Simulation summary

Al2S2Se in Immm
functional: optB88-vdW
calculated smallest direct gap: 1.216 eV

27R-SiC in R3m, -0.8% biaxial strain in the (0001) plane
functional: r2SCAN
volume: 10 Å3/atom
experimental value: unstrained SiC (27-layer polytype, R3m): volume 10.34 Å³/atom (diffraction)

monoclinic GaIn3As3Sb in Pm, no. 6
functional: r2SCAN
calculated bandgap: 0.0 eV

rhombohedral TiHf2Se6 in R-3, no. 148, +3% (0001) biaxial strain
functional: r2SCAN+D3(BJ)
remark: without LO-TO splitting
highest Γ-point phonon frequency: 230 cm-1

monoclinic MoMgO4 in C2/c, no. 15
functional: HSE06
calculated smallest direct gap: 4.622 eV
hole effective mass mh* harmonically averaged over directions: 2.445 m0
experimental value: MoMgO4 (C2/m): optical gap 4.97 eV (the energy at which the edge's Urbach tails converge, from 100 to 500 K, by optical absorption, on a single crystal)

MgHfN2 in R-3m
functional: r2SCAN
remark: without LO-TO splitting
highest Γ-point phonon frequency: 668 cm-1

tetragonal LiRu3Si2 in P4/mmm, no. 123, keeping the Ru3ZnSi2 lattice
functional: r2SCAN-L
electronic density of states near the Fermi level (within about 0.2 eV): 0.727 states/eV per atom

cubic ScLiC in F-43m, no. 216, uniaxial [111] strain of +2%
functional: SCAN
elastic strain energy: 1.814 meV atom⁻¹
σ (uniaxial, tension positive): 2.558 GPa

rhombohedral Al2In3AsSb4 in R3m, no. 160, -1.5% biaxial strain parallel to (0001), zero out-of-plane strain
functional: BEEF-vdW
remark: without LO-TO splitting
highest Γ-point phonon frequency: 341 cm-1

tetragonal IrAl2 in P4/mmm, no. 123
functional: PET-OMAD-S (machine-learned potential)
Debye temperature from elastic wave velocities: 397.7 K

orthorhombic MgHg2Se2Te in Immm, no. 71
functional: PBEsol
remark: without LO-TO splitting
highest Γ-point phonon frequency: 206 cm-1

tetragonal AlCuAg2 in P4/mmm, no. 123
functional: HSE06
calculated bandgap: 0.0 eV